How well do first-principles methods describe Ba4TiP4 (P-43n)?

Volume. In the lab it is 31.70 Å³/atom (diffraction). Calculations give 31.92 Å³/atom with HSE06, 32.18 Å³/atom with r2SCAN and 31.72 Å³/atom with r²SCAN+rVV10.